First-principles data

Task: estimate the HSE06+D3(BJ) result for orthorhombic TlScTe3 in Cmc2_1.
Answer: calculated lowest direct band-gap energy E_dir 0.524 eV

Q: What does HSE give for BeCdGe2As4 in I-42m (on the lattice of BeZnGe2As4)?
A: The calculated lowest direct band-gap energy E_dir is 0.496 eV.

Task: estimate the HISS result for tetragonal SnSiO4 in I4_1/a.
Answer: calculated lowest direct band-gap energy E_dir 5.191 eV

Task: estimate the rMGGAC result for tetragonal Al2SiSe in I-42d (using the Al2SiTe cell parameters).
Answer: calculated lowest direct band-gap energy E_dir 2.144 eV

Task: estimate the mBEEF result for NaCl2 in I4/mmm.
Answer: calculated lowest direct band-gap energy E_dir 3.449 eV

Task: estimate the HSE result for orthorhombic AgC2N3 in Pnma (+1% isotropic strain within the (001) plane).
Answer: calculated lowest direct band-gap energy E_dir 5.144 eV

Q: What does r2SCAN+D3(BJ) give for monoclinic HfS3 in P2_1/m (+2% strain applied along the [100] axis)?
A: The calculated lowest direct band-gap energy E_dir is 1.491 eV.
Measurements on HfS3 (monoclinic ZrSe3-type, P21/m) find a smallest direct gap of 2.3 eV (nanostructure, UV-vis-NIR absorption).

Q: What does HSE give for cubic SrNaP in F-43m?
A: The calculated lowest direct band-gap energy E_dir is 2.534 eV.

Q: What does HSE give for Al2CS in P-4m2?
A: The calculated lowest direct band-gap energy E_dir is 2.306 eV.

Task: estimate the HSE06+D3 result for alpha-N in Pa-3 (under 2 GPa pressure).
Answer: calculated lowest direct band-gap energy E_dir 9.203 eV
Measurements on N2 (Pa-3) find an optical gap of 8.5 eV (film, 6 K, VUV absorption).

Q: What does evGW0@r2SCAN give for tetragonal K3H2F in I4/mmm?
A: The calculated lowest direct band-gap energy E_dir is 7.500 eV.

Task: estimate the HSE result for rhombohedral CdBa2TeO6 in R-3.
Answer: calculated lowest direct band-gap energy E_dir 2.917 eV
Experimentally, CdBa2TeO6 (I4/m) has a band gap of 3.3 eV (powder, diffuse reflectance).

Q: What does optB88-vdW give for cubic AuBa2As in Fm-3m?
A: The calculated lowest direct band-gap energy E_dir is 0.839 eV.

Q: What does DD-PBE0+SOC give for double perovskite TaLaCa2O6?
A: The calculated lowest direct band-gap energy E_dir is 6.294 eV.

Q: What does r2SCANh give for BaSiTe3 in P-1?
A: The calculated lowest direct band-gap energy E_dir is 2.024 eV.

Q: What does MGGAC give for monoclinic Ga3InAs4 in Pm (using the InGa3P4 cell parameters)?
A: The calculated lowest direct band-gap energy E_dir is 1.731 eV.
In the lab, In0.25Ga0.75As (alloy, F-43m) shows a band gap of 1.18 eV (film, strained on GaAs, optical measurement).

Q: What does Hartree-Fock give for Ga3Sb3Te4Se2 in P-1?
A: The calculated lowest direct band-gap energy E_dir is 2.804 eV.

Task: estimate the HISS result for orthorhombic Al3BPAsSb2 in Amm2.
Answer: calculated lowest direct band-gap energy E_dir 0.364 eV and hole effective mass (harmonic mean over directions) 0.202 m₀

Q: What does r²SCAN give for TeO2 in Fdd2 (+2% uniaxial strain along [010], other dimensions held)?
A: The calculated lowest direct band-gap energy E_dir is 4.252 eV.
In the lab, unstrained TeO2 (alpha-TeO2 (paratellurite), P41212) shows a smallest direct gap of 3.79 eV (powder, diffuse reflectance spectroscopy).

Q: What does vdW-DF give for gurimite (V2Ba3O8) (-1.5% strain applied along the [1-100] axis)?
A: The calculated lowest direct band-gap energy E_dir is 4.005 eV.
When unstrained V2Ba3O8 (rhombohedral, R-3m) is measured, the optical gap is 4.0 eV (fundamental absorption boundary, optical absorption).

Q: What does DD-r2SCANH give for PbBiO2F in P21/m (+0.75% uniaxial strain along [001])?
A: The calculated lowest direct band-gap energy E_dir is 4.194 eV.

Task: estimate the HSE result for trigonal SnTiHfO6 in P312 (under 1.5 GPa pressure).
Answer: calculated lowest direct band-gap energy E_dir 4.154 eV

Task: estimate the SCAN+rVV10 result for triclinic GaAl3O4 in P1 (+2.4% strain applied along the [001] axis).
Answer: calculated lowest direct band-gap energy E_dir 3.034 eV

Task: estimate the GGA-PBEsol result for orthorhombic LiSb3O4Br2 in Amm2 (using the LiSb3O4Cl2 cell parameters).
Answer: calculated lowest direct band-gap energy E_dir 2.467 eV

Q: What does HSE give for 27R-SiC in R3m (+0.8% isotropic strain within the (0001) plane)?
A: The calculated lowest direct band-gap energy E_dir is 4.189 eV.
In the lab, unstrained SiC (3C, F-43m) shows a smallest direct gap of 6.0 eV (298 K).

Q: What does HSE give for MgO in Fm-3m (+2.4% biaxial strain in the (110) plane)?
A: The calculated lowest direct band-gap energy E_dir is 6.059 eV.
Experimentally, unstrained MgO (rocksalt, Fm-3m) has a band gap of 7.5 eV (approximate value).

Q: What does GGA-PBEsol give for tetragonal Mg2GeSiSb4 in I-4?
A: The calculated lowest direct band-gap energy E_dir is 0.605 eV.

Task: estimate the DFT-LDA result for rhombohedral Sn2ScLiO6 in R3 (+2.4% strain applied along the [0001] axis).
Answer: calculated lowest direct band-gap energy E_dir 2.712 eV

Q: What does DFT-LDA give for trigonal Pb3Zn3Se5Te in P3m1?
A: The calculated lowest direct band-gap energy E_dir is 1.011 eV.

Q: What does revPBE0+SOC give for hexagonal ScLuLa2O6 in P-6m2?
A: The calculated lowest direct band-gap energy E_dir is 3.831 eV.

Q: What does r2SCAN+D3(BJ)-ATM give for tetragonal GaInCu2Se4 in I-4 (+2% strain applied along the [110] axis)?
A: The calculated lowest direct band-gap energy E_dir is 0.318 eV.

Q: What does HSE give for tetragonal In2CO in P-4m2 (remark: doubtful)?
A: The calculated lowest direct band-gap energy E_dir is 0.537 eV.